Calculated properties

N12 gives the Eu-In compound EuIn₂ (space group Imma) (on the lattice of EuCd2) a magnetic moment of 2.36 μB/atom.
HSE03 gives Mo2AuSe4 (space group Fd-3m) (on the lattice of Cr2AuSe4) a magnetic moment of 0.71 μB/atom.
PBEsol+SOC predicts that the Mn-Co-Fe-Ni compound MnCo₃Fe₂Ni₂ (space group P4̄m2) (remark: not the ground state) has a magnetic moment of 1.37 μB/atom.
LDA predicts that FeNi₃S₄ (iron nickel sulfide) (space group P4̄3m) has a magnetic moment of 0.06 μB/atom.
r2SCAN predicts that the Co-Ni-Cu compound CoNi₃Cu₄ (space group P4mm) has a magnetic moment of 0.44 μB/atom.
WC gives Fe₄PdPtB₄ (iron palladium platinum boride) (space group P4/m) (spins ferromagnetic) a magnetic moment of 0.73 μB/atom.
HISS gives the Ta-Co-Al compound Ta₄CoAl₃ (space group Cm) a magnetic moment of 0.33 μB/atom.
HSE06 predicts that VCuTe₂ (vanadium copper telluride) (space group P2₁/m) (spins up-up-down-down) has a magnetic moment of 0.00 μB/atom.
r2SCAN predicts that Cr2PdTe6 (space group P-31m) (at 2 GPa) has a magnetic moment of 0.58 μB/atom.
WC predicts that PtNi2 (space group P-3m1) has a magnetic moment of 0.53 μB/atom.
r2SCAN+rVV10 predicts that the Mn-Pt-Pd-Ni compound MnPtPdNi (space group P2/m) has a magnetic moment of 1.34 μB/atom.
MGGAC predicts that Pr₂O₂S (space group P3̄m1) (+1.5% biaxial strain in the (11-20) plane, other dimensions held) has a magnetic moment of 0.80 μB/atom.
PBEsol predicts that Co₄Al₃Si (cobalt aluminum silicide) (space group P4/mmm) (at 5 GPa) has a magnetic moment of 0.13 μB/atom.
PBEsol+SOC predicts that CrSe (chromium selenide) (space group P6₃/mmc) has a magnetic moment of 1.67 μB/atom.
HSE06 predicts that the Co-Pd compound Co₃Pd₅ (space group P2/m) (remark: not the ground state) has a magnetic moment of 0.00 μB/atom.
HSE06 predicts that the Co-Ir-Ni-Ga compound Co₂IrNi₃Ga₂ (space group P4̄m2) has a magnetic moment of 0.60 μB/atom.
PBEsol predicts that FeCoIn (space group P3m1) has a magnetic moment of 1.07 μB/atom.
r2SCAN gives Ca₂NdRuO₆ (calcium neodymium ruthenium oxide) (space group Fm3̄m) (on the lattice of Ba2NdRuO6) (remark: doubtful: the run may have ended in a false, metastable or unconverged electronic or spin state) a magnetic moment of 0.31 μB/atom.
HSE06 predicts that CuPtF₆ (copper platinum fluoride) (space group P1̄) has a magnetic moment of 0.12 μB/atom.
PBEsol predicts that ZrMo2CrN4 (space group P3m1) has a magnetic moment of 0.15 μB/atom.
r2SCAN gives the Mn-Fe-Ni compound MnFe₂Ni₈ (space group C2/m) (+3.6% uniaxial strain along [100], other dimensions held) a magnetic moment of 1.35 μB/atom.
HSE06 gives the Nb-Co compound NbCo₂ (space group P6₃/mmc) (-1% uniaxial strain along [0001]) a magnetic moment of 1.59 μB/atom.
optB86b-vdW predicts that MnVSe₃ (manganese vanadium selenide) (space group P2₁/m) has a magnetic moment of 0.00 μB/atom.
TM predicts that MnWS₂Se₂ (space group P3̄m1) has a magnetic moment of 0.48 μB/atom.
AM05 predicts that rutile VO₂ (space group P4₂/mnm) (+1.12% shear strain between [110] and [001]) has a magnetic moment of 0.33 μB/atom.
r2SCAN gives CaCoFeGe₂ (calcium cobalt iron germanide) (space group I4̄m2) a magnetic moment of 0.76 μB/atom.
In the lab, unstrained UCu2Si2 (I4/mmm) shows a saturation moment per atom of 0.35 μB (single crystal, 2 K, magnetisation). HSE06 predicts that UCu2Si2 (space group P4/nmm) (+2% biaxial strain in the (100) plane) has a magnetic moment of 0.43 μB/atom.
PBEsol gives the Ti-Mn-Fe compound Ti₂MnFe (space group P4/mmm) (P4/mmm order with 33% unlike pairs) a magnetic moment of 0.14 μB/atom.
r2SCAN predicts that the Cr-Rh-Pt compound CrRh₆Pt (space group P4/mmm) has a magnetic moment of 0.05 μB/atom.
SCAN+rVV10 predicts that PuCl₃ (plutonium chloride) (space group P6₃/m) has a magnetic moment of 1.25 μB/atom.
r2SCAN predicts that Fe₆NiGe (iron nickel germanide) (space group P4/mmm) has a magnetic moment of 2.01 μB/atom.
LDA gives MnIrPt6 (space group I4/mmm) a magnetic moment of 0.00 μB/atom.